formula; symmetry; case; theory; remark; result; measured
Li2CN2; I4/mmm; biaxial ε_∥ = -3%, (001) plane; HSE06; -; calculated band gap 5.04 eV; -
L12 PtCu3; -; -; EAM (force field); -; volume 11.8 Å³/atom; -
L12 TiPd3; Pm-3m; +1.6% [001] uniaxial strain, lateral dimensions fixed; r²SCAN; doubtful; density of states within about 0.2 eV of the Fermi level 0.334 states/eV per atom; -
Li8SeO3; Pm-3m; -; PBE+D3(BJ); -; electron effective mass 0.52 m_e; -
Ca3MgO4; Pm-3m; -; PBEsol; -; bulk modulus 123 GPa; -
delta-HfN; -; +3% strain applied along the [001] axis; LDA (VWN); -; calculated band gap 0.00 eV; unstrained HfN (Fm-3m): band gap 0 eV (a metal, no gap)
nickeline (NiAs); P63/mmc; -; r²SCAN; -; volume 14.1 Å³/atom; volume 14.07 Å³/atom (diffraction)
Nb2CS MAX phase; P6_3/mmc; -; PBEsol; -; "density 7.138 g/cm³; mean distance to the nearest neighbour 2.291 Å; lattice constant a 3.266 Å; lattice constant c 11.58 Å; mean distance from the Nb site to its 3 nearest neighbours 2.190 Å"; a = 3.299 Å (293 K, powder XRD)
CoPtNiAl3; P4mm; -; PET-OMat-S (machine-learned potential); -; formation energy -0.72 eV/atom; -
InAlN2; R3m; biaxial ε_∥ = -1.5%, (0001) plane; PBEsol; -; volume 12.6 Å³/atom; -
In2AlP2As; P3m1; using the Ga2AlP2As cell parameters; PBEsol; -; "mean distance to the nearest neighbour 2.346 Å; mean distance from the In site to its 4 nearest neighbours 2.420 Å"; -
SrZn2Sb2; P-3m1; biaxial ε_∥ = +1.5%, (0001) plane; PBE+D3(BJ); doubtful; density of states within about 0.2 eV of the Fermi level 0.046 states/eV per atom; -
TiTaGe2; P4/mmm; -; PBEsol; doubtful; mean Fermi velocity 4.101 10⁵ m/s; -
half-Heusler ScPtSb; F-43m; -; PBEsol; -; "density 9.551 g/cm³; mean distance to the nearest neighbour 2.734 Å; lattice constant a 6.313 Å; mean distance from the Pt site to its 8 nearest neighbours 2.734 Å"; a = 6.312 Å (powder)
Cu3SbTe4; P-43m; -; PBEsol; -; volume 23.9 Å³/atom; -
NaSbN2; R-3m; -; r²SCAN; -; volume 12.4 Å³/atom; -